Computed values

Formula	Symmetry	System	Functional	Remark	Volume [Å³/atom]	experiment
Fe3In4	#12	P = 12 GPa	PET-OMat-S (machine-learned potential)	-	16.9	-
LuInCl6	C2	-	r2SCAN+D3(BJ)	-	27.4	-
LiGaGeO4	#82	-	DFT (PBEsol)	-	12.5	LiGaGeO4 (R-3): volume = 12.41 Å³/atom (diffraction)
InAl6BN8	#156	-	DFT (r2SCAN)	-	10.5	-
Na4SrCS	#187	-	MACE-MPA-0 (machine-learned potential)	doubtful: it relaxed to a cell whose proportions differ from the given one's by over 8%	24.6	-
LaY2Co2B2N3	I4/mmm	-	DFT (PBEsol)	-	12.4	-
EuAg2GeSi	#107	-	DFT (r2SCAN)	-	20.0	-
GeSe2	#122	P = 8 GPa	DFT (r2SCAN)	-	22.4	-
Zn2AlNS2	#36	-	PET-MAD-S 1.6 (machine-learned potential)	-	16.0	-
SbS2	#12	-	PET-OMAD-S+D3(BJ) (machine-learned potential)	-	22.4	-
K4Na2PBi	P-6m2	-	DFT (PBEsol)	-	34.1	-
Al5As4Sb	I-4	+2.25% uniaxial strain along [001]	hybrid DFT (HSE06)	-	24.2	-